First-principles data

compound, space group, theory, result, experiment
α-CdSO4, -, DFT-HSE06, computed least direct gap 5.70 eV, -
Li2ReBr6, C2/m, DFT-HSE06, computed least direct gap 2.80 eV, -
CsHf2Sb3O12, R-3c, PBE0, computed least direct gap 5.72 eV; density 5.21 g/cm³, -
Te2SO7, Pmn2_1, DFT-HSE06, computed least direct gap 5.03 eV, -
CsCuO, Cmcm, DFT-HSE06, computed least direct gap 2.22 eV; computed band gap with spin-orbit coupling 2.20 eV, -
Ag2HgSiTe2Se2, C2, DFT-HSE06, computed least direct gap 1.01 eV, -
IrS2, Pnma, DFT-HSE06, computed least direct gap 1.19 eV, "optical gap 0.9 eV (300 K, direct)"
Cu2HgGeTeS3, Cm, DFT-HSE06, computed least direct gap 0.85 eV; computed band gap with spin-orbit coupling 0.79 eV, -
NiRh2O4, I4_1md, r2SCAN+U, computed least direct gap 1.13 eV, -
Ga2MoO6, Pbcn, DFT-HSE06, computed least direct gap 3.14 eV; computed band gap with spin-orbit coupling 3.12 eV, -
Rb(O2)3, C2/c, DFT-HSE06, computed least direct gap 1.14 eV; computed band gap with spin-orbit coupling 1.02 eV, -
Rb4SiS4, P4_2/nmc, DFT-HSE06, computed least direct gap 3.85 eV, -
alpha-Zn3V2O8, -, DFT-HSE06, computed least direct gap 4.40 eV, "band gap 2.96 eV (powder, UV-vis absorption edge with integrating sphere)"
LiCuGa2Te4, I-4, DFT-HSE06, computed least direct gap 1.84 eV; computed band gap with spin-orbit coupling 1.56 eV, -
chalcopyrite CuGaSe2, I-42d, DFT-HSE06, computed least direct gap 1.39 eV, band gap 1.68 eV (bulk)
Rb2SiTe5, I4/mcm, DFT-HSE06, computed least direct gap 1.32 eV; computed band gap with spin-orbit coupling 1.10 eV, -